First-principles data

Task: estimate the r²SCAN+U result for Ni4Ta7VO24 (P1).
Answer: volume 11 Å³ per atom

Task: estimate the DFT (r2SCAN) result for Re3MnIr4 (Pmma).
Answer: volume 14 Å³ per atom

Q: What does HSE06+D3 give for barium hexafluorophosphate (Ba(PF6)2) (P-4m2)?
A: The volume is 15 Å³ per atom.

Task: estimate the r²SCAN+rVV10 result for stillwellite-type barium borophosphate.
Answer: volume 13 Å³ per atom
As measured, it has a volume of 12.77 Å³/atom (diffraction).

Q: What does DFT (r2SCAN) give for ScHf2Nb2Hg2B8 (P-3m1) (no spin)?
A: The volume is 12 Å³ per atom.

Q: What does r²SCAN0 give for MgAl15Hf7O36(PO4) (Pm)?
A: The volume is 11 Å³ per atom.

Task: estimate the r²SCAN+U result for FeMo2O4 (I41/amd).
Answer: volume 12 Å³ per atom

Task: estimate the DFT-PBEsol result for Ti12Ga4Sn3C8 (R3m).
Answer: volume 14 Å³ per atom

Task: estimate the DFT (r2SCAN) result for TiCuGe (I4/mmm).
Answer: volume 14 Å³ per atom

Q: What does DFT (r2SCAN) give for Mg3AsI3 (P-3m1)?
A: The volume is 31 Å³ per atom.

Task: estimate the DFT (r2SCAN) result for PbTi12Ge11O48 (Cmmm).
Answer: volume 10 Å³ per atom

Q: What does r²SCAN+rVV10 give for CsKPtTe2Se (P-1)?
A: The volume is 36 Å³ per atom.

Q: What does DFT-PBEsol give for ordered ZrGe0.5Si0.5Se (P-4m2)?
A: The volume is 18 Å³ per atom.

Task: estimate the r²SCAN+U result for perovskite strontium chromite.
Answer: volume 11 Å³ per atom

Q: What does r²SCAN+rVV10 give for SrMg2N2 (P-3m1)?
A: The volume is 14 Å³ per atom.

Q: What does r²SCAN0 give for Sr16AuZr7O30(O2) (P1)?
A: The volume is 15 Å³ per atom.